{"formula": "AgHg2GaTe4", "sg": "I-42m", "xc": "hybrid DFT (HSE06)", "calculated energy gap [eV]": 0.61}
{"formula": "La3AlTe6", "sg": "Cmc21", "xc": "hybrid DFT (HSE06)", "calculated energy gap [eV]": 1.77}
{"formula": "Ce2(CN2)3", "sg": "C2/m", "xc": "r2SCAN+rVV10", "calculated energy gap [eV]": 0.75}
{"formula": "tetragonal InRbTe2", "sg": "I4/mcm", "xc": "hybrid DFT (HSE06)", "calculated energy gap [eV]": 1.84}
{"formula": "rhombohedral VBi6O12", "sg": "R-3", "xc": "DFT (r2SCAN)", "calculated energy gap [eV]": 0.00}
{"formula": "orthorhombic Cu5CsS3", "sg": "Pmma", "xc": "hybrid DFT (HSE06)", "calculated energy gap [eV]": 1.24, "experimental value": "band gap 1.41 eV (UV-vis diffuse reflectance)"}
{"formula": "CuCdGaS3", "sg": "Cm", "xc": "r2SCAN+rVV10", "calculated energy gap [eV]": 0.58}
{"formula": "rhombohedral SnCaSe2", "sg": "R-3m", "xc": "hybrid DFT (HSE06)", "calculated energy gap [eV]": 1.46}
{"formula": "monoclinic Nb7P4", "sg": "C2/m", "xc": "DFT (r2SCAN)", "calculated energy gap [eV]": 0.00}
{"formula": "GaAl4Sb5", "sg": "R3m", "xc": "hybrid DFT (HSE06)", "calculated energy gap [eV]": 1.33, "experimental value": "Al0.8Ga0.2Sb (alloy, F-43m): band gap 1.49 eV (300 K, cast ingot, p-type 8.6e17 to 2.8e18 cm-3, optical)"}
{"formula": "In2GeTe", "sg": "I-42d", "xc": "hybrid DFT (HSE06)", "calculated energy gap [eV]": 0.50}
{"formula": "tetragonal SrH2O", "sg": "P4/nmm", "xc": "hybrid DFT (HSE06)", "calculated energy gap [eV]": 4.25}
{"formula": "rhombohedral AlSbO3", "sg": "R-3", "xc": "hybrid DFT (HSE06)", "calculated energy gap [eV]": 3.86}
{"formula": "monoclinic Be2ZnTe3", "sg": "Cc", "xc": "G0W0 with spin-orbit coupling", "calculated energy gap [eV]": 2.90}
{"formula": "monoclinic PbCs2Te3", "sg": "C2/m", "xc": "hybrid DFT (HSE06)", "calculated energy gap [eV]": 0.26}
{"formula": "orthorhombic cobaltous chromate", "sg": "Cmcm", "xc": "hybrid DFT (HSE06)", "calculated energy gap [eV]": 2.60}